Task: estimate the mBJ result for Ba2ZrTiO6 (Pmm2).
Answer: calculated direct gap E$_g$,dir 3.583 eV

Q: What does GLLB-SC give for NaP$_2$BiSe$_6$ (No. 4) (-1% equibiaxial strain in (001)) (remark: doubtful: the k-points may have missed a band edge, or a crossing of bands)?
A: The calculated direct gap E$_g$,dir is 3.200 eV.

Task: estimate the PBE0 result for β-tin nitride (No. 176) (+2% [0001] uniaxial strain).
Answer: calculated direct gap E$_g$,dir 2.049 eV
As measured, unstrained Sn3N4 (γ, spinel, Fd-3m) has a band gap of 1.6 eV (direct, approximate).

Task: estimate the GGA-PBEsol result for GaAlO$_3$ (No. 161) (-1% [1$\bar{1}$00] uniaxial strain).
Answer: calculated direct gap E$_g$,dir 4.016 eV
Measurements on GaAlO3 (alloy, R-3c) find a band gap of 6.45 eV (film, XPS energy-loss onset).

Q: What does GW (G0W0 from PBE) give for InScO$_3$ (No. 194)?
A: The calculated direct gap E$_g$,dir is 3.351 eV.

Task: estimate the GGA-PBE result for phenacite-type germanium nitride.
Answer: calculated direct gap E$_g$,dir 1.578 eV

Task: estimate the HSE06 hybrid DFT result for Mg₂SeSO₈ (Amm2).
Answer: calculated direct gap E$_g$,dir 5.747 eV

Task: estimate the r2SCAN meta-GGA result for MgCdZn2O4 (Amm2) (+1.6% uniaxial strain along [010], other dimensions held).
Answer: calculated direct gap E$_g$,dir 1.124 eV

Task: estimate the GLLB-SC result for Ga$_8$Te$_2$Se$_5$S (No. 156) (uniaxial [11$\bar{2}$0] strain of -1.5%, laterally clamped).
Answer: calculated direct gap E$_g$,dir 0.679 eV

Task: estimate the HSE06 hybrid DFT result for rutile titanium dioxide (No. 136).
Answer: calculated direct gap E$_g$,dir 3.461 eV
Experiment gives it a smallest direct gap of 3.2 eV (rutile).

Q: What does PBE+D3 give for Ga$_2$S$_2$Te (No. 109) (P = 2 GPa)?
A: The calculated direct gap E$_g$,dir is 2.062 eV.

Q: What does HSE06@PBE give for RbNaAu$_6$S$_4$ (No. 8)?
A: The calculated direct gap E$_g$,dir is 2.034 eV.

Task: estimate the GGA-PBE result for monoclinic InGaAl₂O₆ (Cm) (biaxial ε∥ = +1.5%, (100) plane).
Answer: calculated direct gap E$_g$,dir 2.506 eV

Task: estimate the PBE0 result for Ge$_2$Bi$_2$Te$_5$ (No. 160) ((0001) plane strained biaxially by +2.25%, remaining dimensions unchanged) (remark: doubtful: the step to a band edge, which was taken from another method's bands, may not hold here).
Answer: calculated direct gap E$_g$,dir 0.794 eV

Task: estimate the HSE06@PBE result for In2O3 (C2/m) (+1% uniaxial strain along [001]).
Answer: calculated direct gap E$_g$,dir 2.480 eV
When unstrained In2O3 (cubic bixbyite, Ia-3) is measured, the band gap is 2.9 eV.

Task: estimate the GGA-PBE result for tin dioxide (No. 194).
Answer: calculated direct gap E$_g$,dir 1.379 eV
Experimentally, SnO2 (P42/mnm) has a band gap of 3.6 eV (n-type).

Task: estimate the GGA-PBEsol result for hafnium titanate (No. 166).
Answer: calculated direct gap E$_g$,dir 1.784 eV

Q: What does r2SCAN meta-GGA give for a freestanding sheet of Ga$_4$SeS$_3$?
A: The calculated direct gap E$_g$,dir is 2.804 eV.

Task: estimate the HSE06 hybrid DFT result for Al$_6$As$_2$PSb$_3$ (No. 157).
Answer: calculated direct gap E$_g$,dir 0.896 eV

Q: What does GGA-PBEsol give for zinc-blende cadmium telluride (+2.4% [001] uniaxial strain)?
A: The calculated direct gap E$_g$,dir is 0.618 eV.
In experiments on unstrained CdTe (F-43m), the band gap is 1.45 eV (298 K).

Q: What does DFT-LDA give for HfWO$_5$ (No. 51) (P = 10 GPa) (remark: doubtful: the gap is so narrow that the bands may be crossed or inverted)?
A: The calculated direct gap E$_g$,dir is 0.098 eV.

Task: estimate the PBE+D3(BJ) result for Mo$_4$SSe$_7$ (No. 156) (-1.2% equibiaxial strain in (0001)).
Answer: calculated direct gap E$_g$,dir 1.144 eV

Q: What does HSE06@PBE give for InGa$_2$AlO$_6$ (No. 146) (+1% equibiaxial strain in (0001))?
A: The calculated direct gap E$_g$,dir is 3.955 eV.

Task: estimate the r2SCAN meta-GGA result for LiAuCo2O4 (C2/m).
Answer: calculated direct gap E$_g$,dir 1.424 eV